ordered In$_{0.5}$Ga$_{0.5}$As (11$\bar{2}$0) (R3m), 10.6 Å thick | PBE+D3(BJ) | valence band maximum below the vacuum level 4.81 eV
hexagonal Na3Sb (P63/mmc), (0001) surface, 14.3 Å film | HSE06@PBE | valence band maximum below the vacuum level 3.14 eV [lab value: Na3Sb (P63/mmc): ionisation energy 3.1 eV (film, photoelectric threshold energy, photoemission threshold)]
SrHfCO (R3m), (11-20) surface, 6.9 Å film | PBE | valence band maximum below the vacuum level 2.86 eV
SnPtS4 (C2/m), sheet, 1 layer | LDA | valence band maximum below the vacuum level 6.25 eV
Li2SiO3 (Cmc21), (110) surface, 4.6 Å film | r2SCAN | valence band maximum below the vacuum level 6.79 eV
ScInN2 (P3m1), (11-20) surface, 7.1 Å film | PBEsol | valence band maximum below the vacuum level 4.65 eV
Zr4S4TeSe3, sheet | PBEsol | valence band maximum below the vacuum level 5.53 eV
ordered AlTe$_{0.5}$Se$_{0.5}$ (R3m), two-dimensional (2D) nanosheet, 1-layer | LDA+SOC (remark: doubtful) | valence band maximum below the vacuum level 5.23 eV
ordered Ga$_{0.2}$Al$_{0.8}$P (100) (I$\bar{4}$), 13.0 Å thick | PBEsol | valence band maximum below the vacuum level 5.55 eV
SrMgO$_{2}$ (001) (Pnma), 5.7 Å thick | r2SCAN | valence band maximum below the vacuum level 5.43 eV
platinum ditelluride, two-dimensional (2D) nanosheet | HSE06@PBE | valence band maximum below the vacuum level 4.92 eV
sphalerite (zinc(II) sulfide), (110) slab, 5.7 Å thick | PBE0@PBE | valence band maximum below the vacuum level 7.21 eV [lab value: ionisation energy 7.5 eV ((110) face, photoemission)]
AlBN2 (Pmc21), (010) surface, 5.0 Å film | PBE | valence band maximum below the vacuum level 5.16 eV
magnesium silicon nitride (11$\bar{2}$0) (P3m1), 7.7 Å thick | r2SCAN | valence band maximum below the vacuum level 4.94 eV
tantalum(V) oxide (010) (Cmmm), 13.1 Å thick | HSE06@PBE | valence band maximum below the vacuum level 6.87 eV
molybdenum(IV) selenide, two-dimensional (2D) nanosheet | WC | valence band maximum below the vacuum level 5.38 eV